Computed values

| formula | space group | functional | atomic volume [Å^3/atom] | measured |
|---|---|---|---|---|
| TiNb2B6 | R-3m | DFT (r2SCAN) | 9.4 | - |
| Pt₃Sn | P6̄m2 | DFT (r2SCAN) | 16.3 | Pt3Sn (Pm-3m): volume 16.00 Å³/atom (diffraction) |
| alpha-bismuth telluride | - | r2SCAN+D4 | 35.4 | volume 33.95 Å³/atom (diffraction) |
| Mo6ZnP | Pm-3 | DFT (r2SCAN) | 14.6 | - |
| Zn₃Ga₄Al₃Ge₃N₁₃ | C222₁ | DFT (r2SCAN) | 11.1 | - |
| Hf₂W₃Al | R3̄m | DFT (r2SCAN) | 17.8 | - |
| YTi₂₇V₂₆C₅₄ | P3̄m1 | DFT (r2SCAN) | 9.6 | - |
| NaPtRhO4 | Pnma | DFT (r2SCAN) | 10.7 | - |